Calculated properties

We ran MACE-MPA-0+D3(BJ) (machine-learned potential) on KLaSn2O6 in Imm2 and found that its enthalpy of formation is -2.37 eV atom⁻¹. We ran HSE06 hybrid DFT on tetragonal Cu2InGaTe4 in I-4, no. 82 ((110) plane strained biaxially by +2.25%, remaining dimensions unchanged) and found that its calculated band gap is 0.97 eV. Experimentally, Cu2InGaTe4 (alloy, I-42d) has a band gap of 1.27 eV (film, optical absorption). When AlPS2TeSe in P1 is calculated with r2SCAN meta-GGA, the enthalpy of formation is -0.48 eV atom⁻¹. We ran DFT-LDA on orthorhombic InBiO4 in Cmmm, no. 65 (+1.5% (001) biaxial strain) and found that its average volume per atom is 13.4 Å³/atom. We ran MN15-L on trigonal HgSiSbH in P3m1, no. 156 and found that its calculated band gap is 1.56 eV. We ran SCAN on hexagonal cadmium sulfide and found that its average volume per atom is 25.1 Å³/atom. In experiments on CdS (P63mc), the volume is 25.12 Å³/atom (diffraction). We ran SevenNet-0 (machine-learned potential) on tetragonal TiZrNi in I4mm, no. 107 and found that its bulk modulus is 114 GPa. We ran r2SCAN meta-GGA on rhombohedral copper(III) fluoride (CuF3) in R-3c, no. 167 (+2.4% (10-10) biaxial strain) and found that its frequency of the lowest Γ-point optical mode (negative values denote imaginary frequencies) is 81.62 cm^-1. We ran DFT-LDA on Zn3SO2 in Pm (remark: doubtful: it includes the strain energy of another functional's geometry) and found that its mixing energy relative to ZnO and ZnS in the R3m structure is 100.9 meV/atom. We ran PET-OMAD-S (machine-learned potential) on L12 TiRh3 (uniaxially strained by -3% along [001]) (remark: without LO-TO splitting) and found that its ω_max(Γ) is 234 cm^-1. We ran r2SCAN meta-GGA on HfMnAu4 in P4/mmm (at 4 GPa) and found that its lattice constant a is 3.455 Å, its c-axis length is 8.665 Å, its density ρ is 16.39 g/cm³, its mean distance to the closest neighbouring atom is 2.816 Å, its shortest Hf nearest-neighbour distance is 2.850 Å and its longest Hf–neighbour distance in the first coordination sphere is 2.947 Å. When Ag4CaAs2 in R-3m (on the lattice of Ag4CaSb2) is calculated with r2SCAN+D3(BJ), the density of electronic states g(E) within roughly 0.2 eV on either side of the Fermi level is 0.059 states/eV per atom. When monoclinic Na2HgSiS3Se in Cm, no. 8 is calculated with r2SCAN meta-GGA (remark: without LO-TO splitting), the ω_max(Γ) is 539 cm^-1. When orthorhombic TiFeO3 in Amm2, no. 38 is calculated with HISS, the largest single-site spin moment (m_max) is 3.528 μ_B. Experimentally, TiFeO3 (R-3) has an ordered moment of 4 μB (for Fe, approximate, neutron diffraction). When tetragonal Co2AlGe in P4/mmm, no. 123 is calculated with GAM, the magnetization M is 0.32 Bohr magnetons per atom. We ran HSE06 hybrid DFT on rhombohedral CdSiBr6 in R-3, no. 148 and found that its average volume per atom is 27.6 Å³/atom. When trigonal Ca4Zn4S5Se3 in P3m1, no. 156 is calculated with r2SCANh, the calculated band gap is 2.43 eV. When Cd3ZnTe4 in R3m is calculated with LMBJ, the CBM effective mass is 0.15 m₀. When tetragonal CaRu2Sb2 in I4/mmm, no. 139 (constrained to the LaRu2Sb2 lattice) is calculated with DFT (PBEsol), the frequency of the lowest Γ-point optical mode (negative values denote imaginary frequencies) is 100.0 cm^-1, the phonon-limited basal-plane resistivity at 300 K is 32.66 μΩ-cm, the phonon resistivity ρph parallel to c at T = 300 K is 16.75 μΩ-cm, the λ is 0.261 and the electronic mean free path at T = 300 K is 8.994 nm. When monoclinic Sr4PbTe4Se in Cm, no. 8 is calculated with HSE06 hybrid DFT (remark: doubtful: it includes the strain energy of another functional's geometry), the mixing energy relative to Sr4PbSe5 and Sr4PbTe5 in the I4/m structure is 11.72 meV/atom. We ran DFT-LDA on hexagonal Sr3BPO3 in P6_3/mmc, no. 194 and found that its average volume per atom is 18.1 Å³/atom. As measured, it has a volume of 19.02 Å³/atom (diffraction). We ran MACE-MPA-0 (machine-learned potential) on trigonal HfNb2Mo3N6 in P312, no. 149 and found that its enthalpy of formation is -0.72 eV atom⁻¹. When rhombohedral Ba2CoGa in R3m, no. 160 is calculated with WC, the density of electronic states g(E) within roughly 0.2 eV on either side of the Fermi level is 1.220 states/eV per atom. We ran HSE06 hybrid DFT on cubic NaRa2O6Br in Fm-3m, no. 225 and found that its ν_VRH is 0.269, its polycrystalline P-wave velocity is 4.389 km/s, its isotropic aggregate VS is 2.468 km/s and its ΘD (elastic) is 335.0 K. We ran DFT (PBEsol) on BaBrI in P4/nmm and found that its average high-frequency dielectric constant is 4.221, its directionally averaged long-wavelength refractive index is 2.054 and its birefringence (ne − no) is 0.020. When monoclinic MoSnS3Se in C2/m, no. 12 is calculated with PET-OMAD-S (machine-learned potential), the average volume per atom is 22.1 Å³/atom. When tetragonal Cs2PbCl2At2 in I4/mmm, no. 139 (uniaxially strained by +1% along [110]) is calculated with BEEF-vdW, the total energy per atom referenced to zero strain is 0.280 meV/atom and the uniaxial normal stress (compression negative) is 0.201 GPa. When tetragonal Cu2GaAlTe4 in I-4, no. 82 is calculated with HSE06 hybrid DFT, the calculated band gap is 1.57 eV. Experiment gives Cu2GaAlTe4 (alloy, I-42d) a band gap of 1.65 eV (film, optical absorption). When trigonal Ni2Ga2Sn in P-3m1, no. 164 (-1.5% (0001) biaxial strain) is calculated with DFT-LDA, the density of electronic states g(E) within roughly 0.2 eV on either side of the Fermi level is 0.242 states/eV per atom and the average in-plane stress (σxx + σyy)/2 (tensile > 0) is -3.517 GPa. When rhombohedral SrMg2TeO6 in R-3, no. 148 (pressurized to 7.5 GPa) is calculated with GW (G0W0@HSE06), the calculated direct band gap is 7.188 eV. We ran r2SCAN meta-GGA on monoclinic Sc6As3TeSe2 in C2/m, no. 12 (remark: without LO-TO splitting) and found that its ω_max(Γ) is 275 cm^-1. We ran HSE06+D3 on monoclinic bismuth selenobromide (BiSeBr) in P2_1/m, no. 11 and found that its frequency of the lowest Γ-point optical mode (negative values denote imaginary frequencies) is 37.57 cm^-1.